First-principles data

In experiments on GeSe2 (amorphous), the optical gap is 2.25 eV. Calculations on GeSe2 (space group P21/c) with HSE06 with spin-orbit coupling yield a calculated band gap of 2.0 eV. With rev-vdW-DF2, we obtain for Y3C12P2 (space group P-3m1, no. 164) a calculated band gap of 0.0 eV. With HSE06 hybrid DFT, we obtain for Cd2AsI (space group I-42d, no. 122) a calculated band gap of 1.5 eV. Calculations on SnONH (space group P21/m) with HSE06+D3 yield a calculated band gap of 3.3 eV. With r2SCAN meta-GGA, we obtain for K2NaAsSeS3 (space group Cm) a calculated band gap of 2.0 eV. With r2SCAN meta-GGA, we obtain for Ga2O (space group P-3m1) a calculated band gap of 0.0 eV. Calculations on LiVWS4 (space group Pmma) with HSE06 hybrid DFT yield a calculated band gap of 1.2 eV. As measured, BS (rhombohedral layered r-BS, R-3m) has a band gap of 3.1 eV (powder, 300 K, UV-visible absorption spectroscopy). Calculations on boron monosulfide (space group C2/m, no. 12) with HSE06 hybrid DFT yield a calculated band gap of 3.3 eV. With HSE06 hybrid DFT, we obtain for HgAgBa4GeAs (space group P4/mmm, no. 123) a calculated band gap of 0.0 eV. Calculations on CaZr2O2N2 (space group Cmc21) with HSE06 hybrid DFT yield a calculated band gap of 2.5 eV. With DFT (PBEsol), we obtain for MgSi8C8 (space group P-6m2, no. 187) a calculated band gap of 1.0 eV. With HSE06 hybrid DFT, we obtain for Ta2Ti2O9 (space group P2/m, no. 10) a calculated band gap of 3.1 eV. Calculations on ordered Ga0.25Al0.75P (space group Cm, no. 8) with HSE06 hybrid DFT yield a calculated band gap of 2.4 eV. With HSE06 hybrid DFT, we obtain for Ni5Al6O14 (space group Cmmm) a calculated band gap of 4.1 eV. With HSE06 hybrid DFT, we obtain for Nb4Li2O11 (space group R3c, no. 161) a calculated band gap of 4.3 eV. Calculations on CaTl2Te2 (space group R-3m, no. 166) with r2SCANh yield a calculated band gap of 1.3 eV. With HSEsol, we obtain for TaTiBiO6 (space group Pna21, no. 33) a calculated band gap of 3.8 eV. With r2SCAN meta-GGA, we obtain for YLa2Po3 (space group P-3m1, no. 164) a calculated band gap of 0.0 eV. With HSE06 hybrid DFT, we obtain for ZnBeSeS (space group R3m) a calculated band gap of 3.8 eV. With HSE06 hybrid DFT, we obtain for WMoI4 (space group Cmc21) a calculated band gap of 2.7 eV. With DD-r2SCANH with spin-orbit coupling, we obtain for gallium(II) oxide (space group P42/m, no. 84) a calculated band gap of 4.6 eV. Calculations on V2TaO6 (space group P42/mnm, no. 136) with r2SCAN+U yield a calculated band gap of 0.4 eV. Calculations on MgW2C3 (space group P63/mmc) with r2SCAN meta-GGA yield a calculated band gap of 0.0 eV. With HSE06 hybrid DFT, we obtain for YScSi2O4N2 (space group P-1) a calculated band gap of 5.8 eV.